First-principles data

Calculations on the Au-Ag compound AuAg5 (C2/m) (pressurized to 16 GPa) with PBEsol yield an atomic volume of 15.2 Å3/atom. Calculations on the indium aluminum antimonide In4Al3Sb7 (R3m) (-1.5% biaxial strain parallel to (0001)) with HSE06 yield an atomic volume of 31.8 Å3/atom. With PBEsol, we obtain for the Co-Pt-Cu compound CoPt2Cu2 (P-3m1) (+2.4% uniaxial deformation along [0001]) an atomic volume of 13.1 Å3/atom. With HSE06, we obtain for the Mg-Mo-Ir compound MgMoIr2 (P4/mmm) an atomic volume of 14.7 Å3/atom. Calculations on the Ti-Pd compound TiPd2 (I4/mmm) (-3% uniaxial deformation along [100]) with MACE-MPA-0 (machine-learned potential) yield an atomic volume of 15.6 Å3/atom. With PBEsol, we obtain for SnSiO4 (P6_3) an atomic volume of 19.2 Å3/atom. With PBEsol, we obtain for the Ti-Mo-Ru compound Ti2Mo2Ru (I4/mmm) (+2.4% uniaxial deformation along [100]) an atomic volume of 15.0 Å3/atom. Calculations on the magnesium molybdenum oxide Mg2MoO5 (Cmcm) (pressurized to 15 GPa) with r2SCAN yield an atomic volume of 10.7 Å3/atom. With PBEsol, we obtain for the Ti-Al compound TiAl2 (Pmmn) an atomic volume of 16.3 Å3/atom. Experimentally, TiAl2 (Cmmm) has a volume of 16.09 Å³/atom (diffraction). With GFN1-xTB (tight binding), we obtain for Ga4Al2P3As3 (Pm) (+2.4% uniaxial strain along [100]) an atomic volume of 22.9 Å3/atom. With r2SCAN+D3(BJ), we obtain for the hafnium niobium tin sulfide HfNbSnS6 (Cm) an atomic volume of 21.7 Å3/atom. Calculations on the Hf-Pd-Fe-Ga compound HfPdFeGa (F-43m) with rMS-RPBEl (remark: not the ground state) yield an atomic volume of 15.0 Å3/atom. Calculations on the Nb-Ag-Cu compound NbAgCu4 (F-43m) with PBEsol yield an atomic volume of 13.1 Å3/atom. With r2SCAN, we obtain for CaIrSiSn (Cmc21) (at 2 GPa) an atomic volume of 20.4 Å3/atom. With r2SCAN, we obtain for the bismuth ruthenium iron oxide Bi2RuFeO6 (P4/mmm) an atomic volume of 12.2 Å3/atom. With r2SCAN, we obtain for the Ca-Sc-Au compound CaScAu (P-62m) an atomic volume of 24.5 Å3/atom.